Computed values

When WPtAu (I4mm) is calculated with r2SCAN+rVV10, the out-of-plane (c-axis) ρλ product is 13.46 10⁻¹⁶ Ω m². When HfMoNiSi2 (I-4m2, no. 119) (at the lattice parameters of HfCoNiSi2) is calculated with hybrid DFT (HSE06) (remark: without LO-TO splitting), the highest Γ-point phonon frequency is 587 cm-1. We ran r2SCAN+D3(BJ)-ATM on Cs2Rb2Br3I (Cmmm, no. 65) and found that its effective mass of electrons is 0.38 m₀. When CS14 (R-3m, no. 166) (at 4.5 GPa) is calculated with r2SCAN+D4, the volume is 20.9 Å³ per atom. In experiments on CS14 (R-3m) at ambient pressure, the volume is 25.30 Å³/atom (diffraction). When Cu4TiTe4 (I-42m) (+1.5% uniaxial strain along [110]) is calculated with DFT-PBEsol, the volume is 23.1 Å³ per atom. When barium triselenide (BaSe3) (P-42_1m, no. 113) is calculated with sX-LDA, the computed band gap Eg is 1.54 eV. Experiment gives it a band gap of 1.6 eV (powder, optical absorption edge). When GeSi4 (I-4m2, no. 119) is calculated with hybrid DFT (HSE06), the computed smallest direct gap is 1.056 eV. When CoPt3 (Pm-3m, no. 221) is calculated with DFT-PBEsol, the volume is 14.0 Å³ per atom. In the lab, it shows a volume of 14.06 Å³/atom (diffraction). When Sc2S (P-3m1, no. 164) is calculated with MACE-MPA-0 (machine-learned potential), the formation enthalpy is -1.24 eV/atom. When Au2CuZn (P4/mmm, no. 123) is calculated with LAK, the density of electronic states g(E) within roughly 0.2 eV on either side of the Fermi level is 0.258 states/eV per atom. When Ta4Cr (I4/m, no. 87) is calculated with HSEsol, the density of electronic states g(E) within roughly 0.2 eV on either side of the Fermi level is 0.770 states/eV per atom. When SrMgAg2Si2 (C2/m, no. 12) is calculated with hybrid DFT (HSE06), the computed band gap Eg is 0.00 eV.